Calculated properties

Rb2CdZn2Sn2Sb6 (space group I-42m) was studied in r2SCAN meta-GGA, where its volume equals 31.2 Å³/atom.

Within r2SCAN meta-GGA, CrAl3S6 (space group R3) is found to have a volume of 17.7 Å³/atom.

Within optB86b-vdW, BiTlS2 (space group R-3m) is found to have a volume of 27.0 Å³/atom. Measurements on it find a volume of 26.59 Å³/atom (295 K, diffraction).

Within r2SCAN meta-GGA, Be3Ni5GeSi (space group R3m) is found to have a volume of 9.9 Å³/atom.